Calculated properties

| formula | space group | system | method | remark | volume [Å³ per atom] | experiment |
|---|---|---|---|---|---|---|
| GaIn2N3 | P3m1, No. 156 | - | DFT (r2SCAN) | - | 14.2 | - |
| CuS3Ta | Pnma, No. 62 | biaxial ε∥ = +1.5%, (001) plane | MACE-MPA-0 (machine-learned potential) | - | 21.0 | unstrained CuS3Ta (Pnma): volume 19.80 Å³/atom (diffraction) |
| ordered NiGe0.25Si0.75 | Pm, No. 6 | - | GFN1-xTB (tight binding) | doubtful: it relaxed to a cell whose proportions differ from the given one's by over 8% | 13.8 | - |
| C2Hf3N5Zr4 | I4mm, No. 107 | biaxial ε∥ = -0.8%, (001) plane | PET-MAD-S 1.6 (machine-learned potential) | - | 12.0 | - |
| Fe2Mn3Ni5 | P4/mmm, No. 123 | biaxial ε∥ = +1.5%, (001) plane | PET-OMat-S (machine-learned potential) | - | 12.2 | - |
| AgAuSc2 | Fm-3m, No. 225 | - | DFT-PBE | - | 19.9 | - |
| ordered W0.5Mo0.5Se0.5S0.5Te | P3m1, No. 156 | - | rev-vdW-DF2 | - | 22.0 | - |
| HfNi2Si3Ti2 | Pm, No. 6 | biaxial ε∥ = +2%, (001) plane | DFT-PBEsol | - | 14.3 | - |
| O6ScSr2Ta | C2/m, No. 12 | - | DFT-PBE | - | 13.5 | - |
| F3NbRb | Pm-3m, No. 221 | at 4 gigapascals | PET-MAD-S 1.6 (machine-learned potential) | - | 15.2 | - |
| PbNi2O3 | Cmmm | - | DFT (LDA) | doubtful | 12.9 | - |
| ordered Mg0.75Cd0.25O | Pm-3m, No. 221 | - | PET-OMAD-S (machine-learned potential) | - | 10.6 | - |